compound; space group; system; functional; remark; result; experiment
Pb2HfTiO6; P4mm; neutral Hf vacancy, 40-atom cell, from the pure elements; revPBE; doubtful: it includes the strain energy of another functional's geometry; ΔE_f 13.19 eV; -
chalcopyrite CuInSe2; I-42d; (110) surface, 6.1 Å film; LDA; -; ionization energy 5.30 eV; CuInSe2 (I-42d): ionisation energy 5.65 eV (single crystal, (011) face, photoelectron spectroscopy)
Nb2Ti2C3N; I4/mmm; -; GGA-PBE; doubtful: it includes the strain energy of another functional's geometry; E_mix (ref. NbTiN2 and NbTiC2, both P4/mmm) -34.87 meV/atom; -
GeBiSbTe4; C2/m; -; rev-vdW-DF2; -; "density 6.816 g/cm³; mean nearest-neighbor separation 3.012 Å; unit cell dimension a 27.57 Å; unit-cell parameter b 4.324 Å; lattice constant c 7.504 Å; β angle of the conventional unit cell 95.34 degrees"; -
Sb2SeTe2; R3m; -; HSE06@PBE; -; calculated E_g (direct) 0.248 eV; Sb2SeTe2 (alloy, R-3m): band gap 0.38 eV (4.2 K, infrared transmission)
ThCd3; P63/mmc; (0001)-oriented surface, t_film = 4.9 Å; r²SCAN; doubtful; density of electronic states g(E) within roughly 0.2 eV on either side of the Fermi level 1.184 states/eV per atom; -
Heusler LiNi2Sn; -; (110)-oriented surface, t_film = 10.6 Å; GGA-PBEsol; doubtful: it includes the strain energy of another functional's geometry; surface formation energy 1.20 J/m²; -
V2CN; P4/mmm; (110)-oriented surface, t_film = 8.3 Å; GGA-PBE; -; "mean nearest-neighbor separation 1.997 Å; height difference between the highest and lowest nuclei in the film 6.428 Å; shortest nearest-neighbor distance 1.936 Å"; -
matlockite (PbFCl); P4/nmm; neutral hydrogen interstitial defect, relative to the pure elements, supercell of 24 atoms; SevenNet-l3i5 (machine-learned potential); -; ΔE_f 1.27 eV; -
C15 HfZn2; -; tantalum substitutional on hafnium, x_Ta = 25%; LDA; -; density of electronic states g(E) within roughly 0.4 eV on either side of the Fermi level 0.877 states/eV per atom; -
delafossite CuAlO2; R-3m; -; HSE06; -; "calculated largest gap near E_F 3.585 eV; calculated E_gap (HOMO-LUMO) 3.585 eV"; -
MgZn3Sn2O8; R-3m; -; MACE-MPA-0 (machine-learned potential); -; heat of formation -1.77 eV atom⁻¹; -
Au; -; (001) film, about 10 Å thick, with Pt for the outermost Au; RPBE; doubtful; density of electronic states g(E) within roughly 0.2 eV on either side of the Fermi level 0.937 states/eV per atom; -
WMoN2; Pmm2; sulfur substitutional on nitrogen (next to 4 Mo and 2 W), x_S = 25%; GGA-PBE; -; density of electronic states g(E) within roughly 0.4 eV on either side of the Fermi level 0.548 states/eV per atom; -
ZrTiCl8; P2; -; SevenNet-0+D3(BJ) (machine-learned potential); -; "Hill shear modulus 6.89 GPa; modulus of elasticity (Hill average) 17.58 GPa; largest normal-mode wavenumber at the simulation cell's Brillouin-zone center 387.2 cm⁻¹; E_mix (ref. TiCl4 and ZrCl4, both P2/c) 0.998 meV/atom"; -
Ta6C5Si; C2/m; (100)-oriented surface, t_film = 4.9 Å; GGA-PBE; -; "mean nearest-neighbor separation 2.178 Å; height difference between the highest and lowest nuclei in the film 3.141 Å; shortest nearest-neighbor distance 2.076 Å"; -